Calculated properties

Experimentally, Lu2Si2O7 (C2/m) has a volume of 12.51 Å³/atom (293 K, diffraction). Within PET-OMat-S (machine-learned potential), Lu2Si2O7 in C2/m, No. 12 is found to have a volume of 12.7 Å³ per atom.

Within PET-MAD-S 1.6+D3(BJ) (machine-learned potential), Ga2BN2As in Imm2 is found to have a highest zone-centre vibration of the computed cell of 824.9 cm⁻¹.

Within HSE06 hybrid DFT, AuCoSr4 in P4/mmm, No. 123 is found to have a volume of 39.8 Å³ per atom.

Ga2In2AsSb3 in R3m was studied in r2SCAN meta-GGA, where its density of states within about 0.2 eV of the Fermi level equals 0.054 states/eV per atom.

Within HSE06 hybrid DFT, YBa in Cmmm, No. 65 is found to have a formation energy of 0.33 eV per atom.

Within r2SCAN meta-GGA, Al5Ga2As2Sb5 in R3m, No. 160 (uniaxially strained by +1.2% along [0001]) (remark: without LO-TO splitting) is found to have a highest zone-center phonon of 356 cm⁻¹.

Within vdW-DF3-opt2, AuRuZrSc in P4mm, No. 99 is found to have a density of states within about 0.2 eV of the Fermi level of 0.837 states/eV per atom.

MgCd2HgSe4 in I-42m (+1.2% biaxial strain in the (001) plane) was studied in HSE06 hybrid DFT, where its lowest optical phonon at the zone centre (negative if imaginary) equals 39.12 cm⁻¹.